Computed values

Compound, Space group, experiment, Functional, Remark, Result
β-triniobium octabromide, -, -, revPBE, it relaxed far from the starting structure, maximum phonon frequency at Γ with the non-analytical term correction 289 cm⁻¹
kagome-staircase nickel orthovanadate, -, volume = 10.74 Å³/atom (diffraction), "PBEsol, at 300 K with vibrations, on the crystal relaxed again in that", -, cell volume per atom 10 Å³ per atom
delafossite palladium cobaltate, "R3̄m, no. 166", -, r2SCAN0, -, effective isotropic shear modulus μ 107 GPa; Young's modulus (isotropic average) 280 GPa; Poisson's ratio (polycrystalline average) 0.311; C11 378 GPa; C12 149 GPa; C13 136 GPa
Ge₂MnNa₂Se₆, "I4/mcm, no. 140", -, SCAN, -, formation energy -0.7 eV per atom